First-principles data

Calculations on Al6TaTi (Cmmm) (-3% equibiaxial strain in (001)) with PW91 yield a near-Fermi-level density of states (DOS, window half-width ≈ 0.2 eV) of 0.299 states/eV per atom. Calculations on WMoS2Se2 (P3m1) (+1% uniaxial strain along [11-20]) with PBE+D3(BJ) (remark: doubtful: the gap is so narrow that the bands may be crossed or inverted) yield a calculated minimum direct band gap of 0.643 eV. In the lab, WMoS2Se2 (alloy, P63/mmc) shows an optical gap of 1.74 eV (nanostructure, UV-Vis absorbance). With SevenNet-0 (machine-learned potential), we obtain for Al2BiLuO6 (R3) (-2.4% equibiaxial strain in (0001)) an average volume per atom of 10 Å³ per atom. Calculations on delafossite AlAuO2 (R-3m) (under 1.5 GPa) with GGA-PBE yield a lattice parameter along the a axis of 2.861 Å, a unit-cell edge length c of 18.92 Å, a crystallographic density Dx of 9.509 g/cm^3, an average nearest-neighbor distance of 2.121 Å, a smallest first-neighbour distance of oxygen of 1.916 Å and a d_max from O to its first coordination shell of 1.916 Å. With r²SCAN, we obtain for Zn2InAlO5 (P63/mmc) a ΔHf of -2.1 eV per atom. With LDA, we obtain for Au4C2N3F3 (P-62m) a ΔHf of 0.4 eV per atom. With PW91, we obtain for AgHgPd2 (C2/m) (+2% equibiaxial strain in (010)) a total density of states (TDOS) at EF of 0.466 states/eV per atom and a mean Fermi speed of 6.404 10⁵ m/s. Calculations on CuLi2RbS2 (P-6m2) with r²SCAN (remark: doubtful) yield a near-Fermi-level density of states (DOS, window half-width ≈ 0.2 eV) of 0.016 states/eV per atom. Calculations on bcc Fe with SevenNet-l3i5 (machine-learned potential) yield a bulk modulus of 103 GPa. In experiments on it, the bulk modulus is 167 GPa (298 K). With r2SCAN+D3(BJ), we obtain for SrK2H2Br2 (P4/mmm) a crystallographic density Dx of 2.446 g/cm^3, an average nearest-neighbor distance of 2.822 Å, a lattice parameter along the a axis of 4.674 Å, a unit-cell edge length c of 10.18 Å and an average nearest-neighbor distance at the 4-coordinate Sr site of 2.337 Å. With GGA-PBEsol, we obtain for alpha-Li3N an average volume per atom of 11 Å³ per atom. Experiment gives it a volume of 11.36 Å³/atom (diffraction). With r2SCAN+rVV10+SOC, we obtain for AlGa2N3 (Imm2) (+1% [010] uniaxial strain) a me* of 0.22 mₑ. Calculations on TaW3S4Se4 (P-6m2) with PBE+D3(BJ) yield an average volume per atom of 19 Å³ per atom. Calculations on Si7C3 (R3m) (+1.5% biaxial strain in the (0001) plane) with PET-OMAD-S (machine-learned potential) yield an average volume per atom of 14 Å³ per atom. With SevenNet-0 (machine-learned potential), we obtain for Sn3PdAu2 (R-3c) a ΔHf of -0.3 eV per atom. With AM05, we obtain for AlSc3N4 (Pmmm) an average volume per atom of 11 Å³ per atom. Calculations on SiO2 (Cmcm) (biaxially strained by +1% in the (100) plane, cell otherwise fixed) with GGA-PBEsol yield an E(ε) − E(0) of 2.893 meV/atom and a half-trace of the in-plane stress tensor (compression negative) of 2.749 GPa. Calculations on MoSeS (C2/m) with HSE06@PBE yield a calculated minimum direct band gap of 1.931 eV. Calculations on MoCrTi4N6 (C2/m) with GGA-PBEsol yield a smallest first-neighbour distance of molybdenum of 2.142 Å and a d_max from Mo to its first coordination shell of 2.173 Å. With LDA, we obtain for TiNbPb2O6 (P4/mmm) (remark: doubtful: it includes the strain energy of another functional's geometry) a ΔHf of -2.6 eV per atom. With GGA-PBE, we obtain for SnSi5C3Ge3 (P3m1) a near-Fermi-level density of states (DOS, window half-width ≈ 0.4 eV) of 0.118 states/eV per atom. Calculations on ferroelectric NbLiO3 (under uniaxial strain of +2.4% in the [0001] direction, other dimensions fixed) with GGA-PBE yield an average nearest-neighbor distance of 1.927 Å, a smallest first-neighbour distance of lithium of 2.107 Å and a d_max from Li to its first coordination shell of 2.274 Å. Calculations on RuIrGeSi (P4mm) (+1% biaxial strain in the (001) plane) with GGA-PBE yield a near-Fermi-level density of states (DOS, window half-width ≈ 0.2 eV) of 0.580 states/eV per atom, a mean Fermi speed of 4.140 10⁵ m/s, an E(ε) − E(0) of 2.967 meV/atom and a half-trace of the in-plane stress tensor (compression negative) of 2.746 GPa. Calculations on Hg3SeTe2 (P3m1) with PBEsol+D3 yield an average volume per atom of 32 Å³ per atom.